* cubic ZnSe: PET-OMat-S (machine-learned potential) volume 23.6 Å³/atom [expt.: volume = 22.76 Å³/atom (diffraction)]
* ZnMgTe2 [Cm, no. 8]: DFT (PBE) volume 32.0 Å³/atom
* Rb2TeCl6 [Fm-3m, no. 225]: DFT (LDA) volume 26.8 Å³/atom [expt.: volume = 29.66 Å³/atom (diffraction)]
* CeBaO2F2 [R3m, no. 160]: SevenNet-l3i5 (machine-learned potential) volume 17.0 Å³/atom
* NiCoFe [P3m1, no. 156]: DFT (PBEsol) volume 10.7 Å³/atom
* ZnCdSSe [R3m, no. 160]: Stillinger-Weber (force field) volume 23.5 Å³/atom
* Li2HOI [Pnma, no. 62]: SevenNet-l3i5 (machine-learned potential) volume 19.8 Å³/atom [expt.: volume = 19.12 Å³/atom (diffraction)]
* zinc-blende SiC: PBEsol+D3 volume 10.3 Å³/atom [expt.: volume = 10.35 Å³/atom (diffraction)]
* zinc-blende GaAs [F-43m, no. 216]: r²SCAN+D4 volume 22.5 Å³/atom [expt.: volume = 22.59 Å³/atom (diffraction)]
* GaF3 [Pm-3m]: AM05 volume 13.5 Å³/atom [expt.: GaF3 (R-3c): volume = 11.77 Å³/atom (293 K, diffraction)]
* Ge3SSeTe [P3m1]: DFT (r2SCAN) volume 24.2 Å³/atom
* Y2SbNbO8 [C2]: DFT (PBEsol) volume 12.2 Å³/atom